| compound | symmetry | case | expt. | functional | remark | result |
|---|---|---|---|---|---|---|
| brownmillerite Sr2In2O5 | Ima2 | -1.5% uniaxial strain along [010] | - | r2SCAN | - | E(ε) − E(0) 1.477 meV/atom; uniaxial tensile stress (negative in compression) -1.883 GPa |
| SrPb<sub>5</sub>Te<sub>6</sub> | C2/m | (001) plane strained biaxially by +1.5% | - | HSE06 | - | average volume per atom 35.7 A^3/atom |
| Mg<sub>2</sub>NiGa<sub>3</sub> | R-3m | - | - | SevenNet-l3i5 (machine-learned potential) | - | average volume per atom 16.3 A^3/atom |
| Ti<sub>6</sub>CoPd | I4/mmm | - | - | HSE06 | without LO-TO splitting | highest phonon wavenumber at q = 0 (without LO–TO splitting) 283 cm⁻¹ |
| Ta2WGe2 | P4/mbm | - | - | SOGGA | - | E<sub>form</sub> -0.20 eV per atom |
| C2F6Zn | P21/c | at 2 GPa | - | rVV10 | - | calculated E<sub>gap</sub> 4.66 eV |
| CaCu<sub>4</sub>Sb<sub>2</sub> | P4<sub>2</sub>/mnm | - | - | PBEsol | - | average DOS within approximately ±0.4 eV of the Fermi level 0.274 states/eV per atom |
| Mg<sub>2</sub>GeO<sub>4</sub> | I-42d | at the lattice parameters of Mg<sub>2</sub>SiO<sub>4</sub> | unstrained Mg2GeO4 (Fd-3m): refractive index 1.769 (powder, at 589 nm, grain immersion in white light) | PBEsol | - | lowest ω<sub>opt</sub>(Γ) (< 0 if imaginary) 95.25 cm⁻¹; average ε<sub>∞</sub> 3.159; long-wavelength index of refraction (isotropic average) 1.778; Δn (n<sub>e</sub> − n<sub>o</sub>) -0.054 |
| AmOCl | - | two-dimensional crystal | - | r2SCAN | doubtful; without LO-TO splitting | highest phonon wavenumber at q = 0 (without LO–TO splitting) 465 cm⁻¹ |
| C<sub>6</sub>H<sub>6</sub>N<sub>2</sub>O<sub>2</sub>Te | P-1 | at 2 GPa | - | r²SCAN+D3(BJ) | doubtful | hole effective mass (harmonic mean over directions) 1.788 mₑ |
| GaBAs<sub>2</sub> | P-4m2 | - | - | r2SCAN | - | elastic constant C<sub>33</sub> 190.7 GPa; elastic constant C<sub>44</sub> 87.44 GPa; Poisson's ratio (Voigt–Reuss–Hill average) 0.201; Vickers hardness H<sub>V</sub> from an empirical formula 11.08 GPa; polycrystalline P-wave velocity 6.072 km s⁻¹; transverse sound velocity v<sub>t</sub> of the polycrystalline aggregate 3.714 km s⁻¹ |
| Nb<sub>8</sub>Sn<sub>3</sub>AuC<sub>4</sub> | Imm2 | at 3 GPa | - | LDA | - | calculated E<sub>gap</sub> 0.00 eV |
| Ag<sub>2</sub>BiScSe<sub>4</sub> | Amm2 | - | - | WC | - | E<sub>form</sub> -0.54 eV per atom |
| IrAl<sub>5</sub> | P4/mmm | - | - | OFR2 | - | average volume per atom 15.3 A^3/atom |
| In<sub>3</sub>GaTa<sub>4</sub>O<sub>16</sub> | C2 | - | - | HSE06 | - | calculated lowest direct bandgap 5.448 eV |
| Fe2NiPd | P4/mmm | - | - | r2SCAN | - | average DOS within approximately ±0.2 eV of the Fermi level 0.615 states/eV per atom; spin polarization near the Fermi level -54.32 %; G<sub>VRH</sub> 74.51 GPa; VRH Young's modulus 196.7 GPa; elastic constant C<sub>11</sub> 225.1 GPa; elastic constant C<sub>12</sub> 169.2 GPa |
| InLaGe2O7 | C2/m | - | - | PBEsol | doubtful | hole effective mass (harmonic mean over directions) 2.738 mₑ |
| Ag<sub>2</sub>CuAl<sub>3</sub> | P3m1 | - | - | r2SCAN | - | ρ 6.423 g cm⁻³; mean nearest-neighbour distance 2.684 angstrom; cell parameter a 2.874 angstrom; lattice constant c 13.02 angstrom; avg. 1NN shell distance (Al site) 2.795 angstrom |
| C6Cl2N2S4 | P21/c | - | - | HSE06+D3(BJ) | - | CBM effective mass 1.43 mₑ |
| BaSnHf<sub>2</sub>O<sub>6</sub> | Fm-3m | - | - | SevenNet-l3i5 (machine-learned potential) | - | G<sub>VRH</sub> 88.08 GPa; VRH Young's modulus 223.2 GPa; elastic constant C<sub>11</sub> 311.2 GPa; elastic constant C<sub>12</sub> 84.14 GPa; elastic constant C<sub>44</sub> 74.28 GPa; Poisson's ratio (Voigt–Reuss–Hill average) 0.267 |
| VCo | Pm-3m | - | - | PBEsol | - | atomic orbital magnetic moment (most magnetic element) 0.037 μ_B |
| GaBiO2 | C2/m | - | - | PBEsol | - | average volume per atom 14.4 A^3/atom |
| MoCo<sub>5</sub>PtAl | Amm2 | - | - | EAM (force field) | - | average volume per atom 12.5 A^3/atom |
| C<sub>14</sub>H<sub>10</sub>N<sub>4</sub>S<sub>4</sub> | C2/m | - | - | r²SCAN+D3(BJ) | - | average volume per atom 10.9 A^3/atom |